Calculated properties

| Compound | Symmetry | System | Theory | Remark | Cell volume per atom [Å³ per atom] | lab value |
|---|---|---|---|---|---|---|
| Mg2SSe | P3m1 | at 6 GPa | BLYP | - | 23.5 | - |
| Mo6Cu7 | No. 166 | - | EAM (force field) | - | 14.0 | - |
| MnSe | Cmc21 | - | PBEsol | - | 23.1 | MnSe (P63mc): volume 24.70 Å³/atom (diffraction) |
| Hf3SnO8 | No. 38 | - | PET-OMAD-S (machine-learned potential) | - | 11.1 | - |
| NbMo3Se8 | No. 25 | - | GFN1-xTB (tight binding) | doubtful: it relaxed to a cell whose proportions differ from the given one's by over 8% | 19.2 | - |
| Hg2SSe | No. 8 | under biaxial strain of +0.8% in the (010) plane | PBEsol | - | 27.3 | - |
| CdZnSSe | No. 156 | ε_[0001] = -0.8%, uniaxial | r2SCAN | - | 23.8 | - |
| AuCuSn2 | No. 164 | ε_[0001] = -3%, uniaxial | optB88-vdW | - | 21.5 | - |